DFT results

CuGaI4 in I-4
functional: DFT (LDA)
hole mass (harmonic mean over directions): 0.688 m_e

alpha-PbO in P4/nmm
functional: DFT (LDA)
volume: 19.4 Å³ per atom
experiment: volume = 19.64 Å³/atom (2 K, diffraction)

NbMo5N6 in C2/m, -3% axial strain in the [001] direction
functional: PET-OMat-S (machine-learned potential)
energy relative to the unstrained cell: 17.89 meV/atom
uniaxial stress, positive in tension: -18.99 GPa

CuPt-ordered GaAs0.5Sb0.5, at p = 4.5 GPa
functional: PET-OMat-S (machine-learned potential)
volume: 25.0 Å³ per atom

Co4FePt3 in I4/mmm
functional: r²SCAN+rVV10
net magnetic moment: 1.51 μB per atom

PdNiGeSi in P4mm, -0.8% equibiaxial strain in (100)
functional: DFT (PBEsol)
volume: 13.4 Å³ per atom

YBiAl2O6 in P-3m1
functional: DFT (PBE)
volume: 12.6 Å³ per atom

Na2H2SbCl in Pm
functional: DFT (PBE)
calculated band gap: 0.61 eV

TlSbGe2N4 in I-4
functional: DFT (PBEsol)
volume: 14.5 Å³ per atom

AlB2As3 in P-3m1
functional: DFT (LDA)
remark: doubtful: it includes the strain energy of another functional's geometry
formation energy: 0.21 eV per atom

CoPd in R-3m, +2% axial strain in the [0001] direction
functional: LAK
net magnetic moment: 1.10 μB per atom
experiment: unstrained CoPd (Fm-3m): saturation moment per atom = 1.16 μB (extrapolated to 0 K and infinite field, magnetic induction)

Al4PAs3 in Cm
functional: DFT (PBEsol)
volume: 22.3 Å³ per atom